DFT results

When KCu2Br2Cl (Cmcm) is calculated with DFT (r2SCAN), the non-SOC r2SCAN band gap is 2.21 eV.
When Sr$_{3}$S$_{2}$I$_{2}$ (C2/m) is calculated with DFT (r2SCAN), the non-SOC r2SCAN band gap is 3.39 eV.
When kesterite CZGeS is calculated with DFT (r2SCAN), the non-SOC r2SCAN band gap is 1.02 eV. Experimentally, it has a band gap of 1.85 eV (kesterite, direct).
We ran DFT (r2SCAN) on KTlCu$_{2}$Br$_{4}$ (I222) and found that its non-SOC r2SCAN band gap is 2.53 eV.
We ran DFT (r2SCAN) on InCl$_{3}$ (indium trichloride) (C2/m) and found that its non-SOC r2SCAN band gap is 4.12 eV.
We ran DFT (r2SCAN) on CaAg$_{2}$F$_{12}$ (P$\bar{4}$m2) and found that its non-SOC r2SCAN band gap is 1.39 eV.
When Ru$_{2}$OBr$_{8}$ (C2/m) is calculated with DFT (r2SCAN), the non-SOC r2SCAN band gap is 0.46 eV.
We ran DFT (r2SCAN) on K2PdBrCl3 (Amm2) and found that its non-SOC r2SCAN band gap is 1.53 eV.
We ran DFT (r2SCAN) on KPtPaS$_{3}$ (Cmcm) and found that its non-SOC r2SCAN band gap is 0.62 eV.
We ran DFT (r2SCAN) on KPt$_{3}$AlO$_{8}$ (Cm) and found that its non-SOC r2SCAN band gap is 1.66 eV.
When K$_{2}$BaHgSb$_{2}$ (Pmc2$_{1}$) is calculated with DFT (r2SCAN), the non-SOC r2SCAN band gap is 0.14 eV.
When MgMo$_{3}$S$_{4}$ (P$\bar{1}$) is calculated with DFT (r2SCAN), the non-SOC r2SCAN band gap is 1.34 eV.
We ran DFT (r2SCAN) on chalcopyrite Ga2AsP (I-42d) and found that its non-SOC r2SCAN band gap is 1.65 eV. Experiment gives Ga2AsP (alloy, F-43m) a band gap of 2.0 eV (300 K).
When C$_{6}$H$_{12}$N$_{2}$O$_{8}$S$_{2}$ (P$\bar{1}$) is calculated with DFT (r2SCAN), the non-SOC r2SCAN band gap is 4.69 eV.
When SrSO$_{3}$ (strontium sulphite) (Pnma) is calculated with DFT (r2SCAN), the non-SOC r2SCAN band gap is 5.20 eV.
We ran DFT (r2SCAN) on C$_{2}$H$_{6}$SeSCl$_{2}$ (P2$_{1}$) and found that its non-SOC r2SCAN band gap is 2.93 eV.
We ran DFT (r2SCAN) on C$_{14}$H$_{12}$InN$_{5}$O$_{8}$ (Aea2) and found that its non-SOC r2SCAN band gap is 3.09 eV.
When KLiInAs2 (C2/m) is calculated with DFT (r2SCAN), the non-SOC r2SCAN band gap is 0.33 eV.
When Y$_{3}$NbO$_{7}$ (C222$_{1}$) is calculated with DFT (r2SCAN), the non-SOC r2SCAN band gap is 3.35 eV.
We ran DFT (r2SCAN) on SrYBr$_{5}$ (P2$_{1}$/m) and found that its non-SOC r2SCAN band gap is 3.41 eV.
When C$_{10}$H$_{14}$O$_{2}$ (P2$_{1}$/c) is calculated with DFT (r2SCAN), the non-SOC r2SCAN band gap is 3.60 eV.
We ran DFT (r2SCAN) on BaSrO$_{2}$ (P4/mmm) and found that its non-SOC r2SCAN band gap is 2.62 eV.
We ran DFT (r2SCAN) on C$_{18}$H$_{12}$N$_{4}$ (P$\bar{1}$) and found that its non-SOC r2SCAN band gap is 1.63 eV.
We ran DFT (r2SCAN) on Rb$_{3}$Hg$_{2}$Cl$_{2}$F$_{5}$ (I4/mmm) and found that its non-SOC r2SCAN band gap is 1.95 eV.
We ran DFT (r2SCAN) on RbNaCu$_{2}$F$_{8}$ (I$\bar{4}$) and found that its non-SOC r2SCAN band gap is 1.54 eV.
We ran DFT (r2SCAN) on NaCdZr$_{2}$F$_{11}$ (C2/m) and found that its non-SOC r2SCAN band gap is 6.77 eV.
When Cs2K2CdSb2 (R-3m) is calculated with DFT (r2SCAN), the non-SOC r2SCAN band gap is 1.09 eV.
When TlSbCl$_{6}$ (C2/c) is calculated with DFT (r2SCAN), the non-SOC r2SCAN band gap is 2.57 eV.
When ZnSn$_{2}$Se$_{4}$ (C2) is calculated with DFT (r2SCAN), the non-SOC r2SCAN band gap is 0.28 eV.
When Tl$_{3}$Pb$_{2}$PaS$_{6}$ (C2/m) is calculated with DFT (r2SCAN), the non-SOC r2SCAN band gap is 1.86 eV.
When BaSnS$_{2}$ (Pm) is calculated with DFT (r2SCAN), the non-SOC r2SCAN band gap is 1.04 eV. In experiments on BaSnS2 (monoclinic, P21/c), the band gap is 2.4 eV.
When C$_{6}$H$_{12}$O$_{12}$·2H$_{2}$O (P$\bar{1}$) is calculated with DFT (r2SCAN), the non-SOC r2SCAN band gap is 5.63 eV.